Calculated properties

Within PET-OMAD-S (machine-learned potential), α-NiS (P63/mmc) (-1.5% biaxial strain in the (0001) plane) is found to have an atomic volume of 13 Å³/atom. When unstrained NiS (P63/mmc) is measured, the volume is 13.71 Å³/atom (300 K, diffraction).
Within HSE06+BSE, zinc-blende BeS (F-43m) (+0.75% biaxial strain in the (111) plane) is found to have a binding energy of the lowest zero-momentum exciton of 0.306 eV, an E$_{opt}$ (first bright exciton) of 6.296 eV and a refractive index at 589 nm including excitonic effects of 2.508.
Within DFT-HSE06, orthorhombic Ga$_4$NP$_2$Sb (Pmm2) is found to have a DOS within ~0.2 eV of E$_F$ of 0.067 states/eV per atom.
Within r2SCAN+D3(BJ), monoclinic C$_{20}$H$_{12}$N$_4$S$_4$ (C2/c) is found to have an a of 11.67 Å, a b lattice parameter of 8.518 Å, a theoretical density of 1.662 g cm⁻³, a mean distance to the closest neighbouring atom of 1.253 Å, a β (conventional cell) of 104.8 degrees and a shortest S nearest-neighbour distance of 1.609 Å. Experiment gives it a = 11.796, b = 8.562, c = 18.814 Å (single crystal, 293 K, single-crystal X-ray diffraction, on the paper's own axes).
orthorhombic ordered Mg$_{0.25}$Zn$_{0.75}$Se$_{0.25}$Te$_{0.75}$ (Amm2) was studied in DFT (LDA) (remark: doubtful: it includes the strain energy of another functional's geometry), where its ΔE$_f$ equals -0.5 eV/atom.
orthorhombic CoPd$_4$NiSn$_2$ (Amm2) (same cell size and shape as AuPd$_4$NiSn$_2$) was studied in DFT-r2SCAN, where its DOS within ~0.2 eV of E$_F$ equals 0.485 states/eV per atom, its DOS spin polarization near E$_F$ equals -9.27 % and its largest on-site spin moment equals 1.909 μ_B.
Within HISS, CaCoF6 (R-3m) (remark: doubtful: the run may have ended in a false, metastable or unconverged electronic or spin state) is found to have a largest on-site spin moment of 2.893 μ_B.
monoclinic NaGaCr$_2$O$_8$ (C2/m) (+3.6% (100) biaxial strain, out-of-plane dimension fixed) was studied in DFT-HSE06, where its mean distance to the closest neighbouring atom equals 1.725 Å, its shortest Ga nearest-neighbour distance equals 1.957 Å and its maximum first-shell Ga–neighbour separation r$_{max}$ equals 2.010 Å.
tetragonal UNI (P4/nmm) was studied in HSE06+D3(BJ) (remark: doubtful), where its calculated E$_{gap}$ equals 0.8 eV.
orthorhombic ordered Mo$_{0.5}$W$_{0.5}$NbSe$_4$ (Pmm2) was studied in r2SCAN+D3(BJ)-ATM, where its atomic volume equals 22 Å³/atom.
Within DFT-r2SCAN, rhombohedral NiPtF$_6$ (R-3) is found to have a calculated E$_{gap}$ of 2.1 eV.
orthorhombic Rb$_3$ReO$_4$ (Imm2) (same cell size and shape as Cs$_3$ReO$_4$) was studied in TASK, where its calculated smallest direct gap equals 2.566 eV.
Within DFT-PBEsol, monoclinic SrTiSb$_2$O$_8$ (C2/c) is found to have a m$_e$* of 1.06 mₑ.
Within optB88-vdW, Pt2NiAuAl6 (P3m1) (remark: doubtful: it includes the strain energy of another functional's geometry) is found to have a ΔE$_f$ of -0.8 eV/atom.
Within DFT (LDA), Fe5Co4Pt (P4/mmm) (+2.4% uniaxial strain along [001]) is found to have a total magnetic moment per atom of 2.1 μB per atom.
Within DFT-PBEsol, Fe3Pt (Cmmm) (on the lattice of Fe3Ni) is found to have a DOS within ~0.2 eV of E$_F$ of 1.006 states/eV per atom, an average band velocity magnitude at E$_F$ of 3.580 10⁵ m/s, a DOS spin polarization near E$_F$ of 7.57 %, a largest on-site spin moment of 2.187 μ_B and a μ$_{orb}$ of the most magnetic element of 0.045 μ_B. Experimentally, unstrained Fe3Pt (Cu3Au type, Pm-3m) has an ordered moment of 2.7 μB (for Fe, 4.2 K, atomically ordered).